DFT results

| Compound | Space group | Case | Functional | Result | lab value |
|---|---|---|---|---|---|
| AgBP2S6 | - | 2D sheet, -0.75% biaxial strain in its plane | PBEsol | CBM effective mass 0.70 mₑ | - |
| ZrNiGe2Si2 | C2, No. 5 | on the lattice of TiNiGe2Si2 | r2SCAN | calculated band gap Eg 0.00 eV | - |
| tetragonal BaNi2As2 | I4/mmm | +1.5% biaxial strain in the (001) plane | PBEsol | cell parameter a 4.148 Å; c 11.40 Å; density ρ 6.851 g/cc; ⟨dNN⟩ 2.559 Å; minimum distance from Ba to its nearest neighbors 3.419 Å; longest Ba bond length in the first coordination shell 3.525 Å | unstrained BaNi2As2 (I4/mmm): a = 4.112, c = 11.54 Å |
| rock-salt aluminum arsenide | Fm-3m, No. 225 | +1.5% biaxial strain in the (001) plane | PBE | mean atomic volume 19.2 Å³ per atom | unstrained AlAs (F-43m): volume 22.67 Å³/atom (diffraction) |
| ordered Ga0.5Al0.5As | P3m1, No. 156 | - | PBEsol | mean atomic volume 22.8 Å³ per atom | - |
| 3R-molybdenum ditelluride | - | - | optB88-vdW | mean atomic volume 27.5 Å³ per atom | MoTe2 (P63/mmc): volume 24.96 Å³/atom (diffraction) |
| K2NiF4-type Sr2ZrO4 | - | +1% uniaxial strain along [110] | rigid-ion Morse (force field) | energy difference ΔE with respect to the unstrained lattice 0.725 meV per atom; σ_uniaxial (tensile > 0) 1.473 GPa | - |
| PdNiSi2 | P21/m | -0.75% biaxial strain in the (001) plane | LDA | electronic density of states near the Fermi level (within about 0.2 eV) 0.322 states/eV per atom | - |